Within HSE06@PBE, In₄Te₂SeS (#156) (-0.75% biaxial strain in the (0001) plane) is found to have a theoretical band-gap energy of 0.87 eV. CsLiTa₂O₆ (#225) was studied in MACE-MPA-0+D3(BJ) (machine-learned potential), where its bulk modulus B0 equals 184 GPa. A two-dimensional (2D) nanosheet of WMoTe₄ was studied in DFT (LDA), where its ionization energy equals 5.07 eV. SiC (#187) (+3.6% biaxial strain in the (0001) plane) was studied in HSE06@PBE, where its theoretical Eg^dir equals 2.288 eV. As measured, unstrained SiC (3C, F-43m) has a smallest direct gap of 6.0 eV (298 K). Within DFT (LDA), TaSiC₂ (#186) (remark: without LO-TO splitting) is found to have a highest optical phonon frequency at Γ of 725 cm⁻¹. AlInO3 (R3c) was studied in PET-OMAD-S (machine-learned potential), where its atomic volume equals 10.2 Å^3/atom. ZrMoN₂ (#164) (+1% biaxial strain in the (0001) plane) was studied in DFT-PBEsol (remark: doubtful), where its density of states within about 0.2 eV of the Fermi energy equals 0.348 states/eV per atom. HfTi2Mo3N6 (P3m1) was studied in PET-OMAD-S (machine-learned potential) (remark: without LO-TO splitting), where its highest optical phonon frequency at Γ equals 601 cm⁻¹. Ni₄N (#215) was studied in DFT-PBE (remark: doubtful: it includes the strain energy of another functional's geometry), where its formation energy equals 0.23 eV atom⁻¹. Within rev-vdW-DF2, TaTi2ReS8 (P2/m) is found to have a formation energy of -1.12 eV atom⁻¹. Within DFT-PBEsol, InGa₃N₄ (#156) is found to have a c33 of 348.4 GPa, a c44 of 70.70 GPa, a Voigt-Reuss-Hill Poisson ratio ν_VRH of 0.283, a HV (empirical estimate) of 12.99 GPa, a longitudinal wave velocity of the polycrystalline aggregate of 6.674 km s⁻¹ and an isotropic aggregate VS of 3.671 km s⁻¹. Within DFT-HSE06, a two-dimensional (2D) nanosheet of VSnS₄ (-2% uniaxial strain in its plane, at right angles to a shortest lattice vector) is found to have a largest on-site spin moment of 1.225 μB. Within PW91, W₂RuIrO₈ (#35) is found to have an atomic volume of 11.2 Å^3/atom. Within RPBE, SnSiO₄ (#65) (+2.4% biaxial strain in the (010) plane) is found to have an atomic volume of 11.1 Å^3/atom. Within PET-MAD-S 1.6 (machine-learned potential), 2H-CuAlO₂ (+2.4% biaxial strain in the (0001) plane) is found to have an atomic volume of 10.3 Å^3/atom. In the lab, unstrained CuAlO2 (P63/mmc) shows a volume of 9.99 Å³/atom (diffraction). BaZrO₃ (#140) (-1.5% uniaxial strain along [001], other dimensions held) was studied in DFT-PBEsol (remark: doubtful), where its longest center-to-vertex distance in the Ba coordination polyhedron equals 3.024 Å. Within SevenNet-0 (machine-learned potential), SrLa2SnO6 (P21/c) (at 1.5 GPa) is found to have an atomic volume of 15.8 Å^3/atom. YP (#225) was studied in DFT-PBEsol, where its atomic volume equals 22.0 Å^3/atom. When it is measured, the volume is 22.57 Å³/atom (diffraction). Within vdW-DF-C09, α-CaH₂ (+2.25% shear strain between [001] and [100]) is found to have a strain energy of 0.717 meV/atom and a shear stress τ of 0.888 GPa. Within PET-OMat-S (machine-learned potential), a sheet of MgY2H8 (remark: without LO-TO splitting) is found to have a highest optical phonon frequency at Γ of 1739 cm⁻¹. Within DFT-PBEsol, cubic CsCdCl₃ (#221) is found to have an atomic volume of 28.3 Å^3/atom. In experiments on it, the volume is 28.12 Å³/atom (diffraction). Within GW (G0W0@PBE), CdZnF4 (Cmmm) (-2% uniaxial strain along [100]) is found to have a theoretical band-gap energy of 6.02 eV. Nd3Fe2Ga2 (Pnma) was studied in DFT-PBE, where its formation energy equals -0.21 eV atom⁻¹. Within EAM (force field), CoPtCuNi (#99) is found to have a G_VRH of 56.59 GPa, an aggregate Young's modulus Y (VRH) of 152.5 GPa, a c11 of 246.6 GPa, a c12 of 107.1 GPa, a c13 of 149.7 GPa and a c33 of 195.7 GPa. Within DFT (LDA), ScGaN₂ (#8) is found to have a formation energy of -1.34 eV atom⁻¹. Within DFT-PBE, Bi₃Sb₂Te₅ (#166) (at 6 GPa) is found to have a theoretical band-gap energy of 0.00 eV. Cs₂NiO₂ (#139) was studied in DFT-r2SCAN, where its largest on-site spin moment equals 1.274 μB. Within PET-MAD-S 1.6 (machine-learned potential), Sr₃Zr₃In₂N₂ (#115) is found to have an atomic volume of 22.7 Å^3/atom. Within DFT (LDA), GeSi5 (P3m1) (at 4 GPa) (remark: without LO-TO splitting) is found to have a highest optical phonon frequency at Γ of 531 cm⁻¹. Within DFT-PBE, CoNiCuSn (P21/m) is found to have an atomic volume of 13.5 Å^3/atom. Within HSE03, a two-dimensional (2D) nanosheet of B₂PN (+3% biaxial strain in its plane) is found to have a theoretical band-gap energy of 2.60 eV. Within GW (G0W0@PBE), YScInN₃ (#156) is found to have a theoretical Eg^dir of 2.861 eV.